We ran HSE on sodium silver palladium selenide (NaAgPdSe2) (Cmc2_1) and found that its computed E_g is 0.4 eV. We ran r²SCAN on calcium nickel gallium oxide (Ca2NiGaO5) (Ima2) and found that its computed E_g is 0.0 eV. When HfNb2Mo (F-43m) is calculated with r²SCAN, the computed E_g is 0.0 eV. We ran HSE on AgAlSnTe4 (I-4) and found that its computed E_g is 1.4 eV. We ran DD-RSH-CAM with spin-orbit coupling on GaGeO3 (P-31m) and found that its computed E_g is 5.5 eV. When Cu2MgSiSe2S2 (C2) is calculated with an optimally tuned hybrid with spin-orbit coupling, the computed E_g is 2.8 eV. When LiN3Si2 (Cmc2_1) is calculated with DD-r2SCANH, the computed E_g is 7.6 eV. When it is measured, the optical gap is 6.4 eV (the energy of exciton creation, at an unstated temperature, by diffuse reflectance). We ran DD-RSH-CAM with spin-orbit coupling on CdGe2O5 (P-1) and found that its computed E_g is 5.1 eV.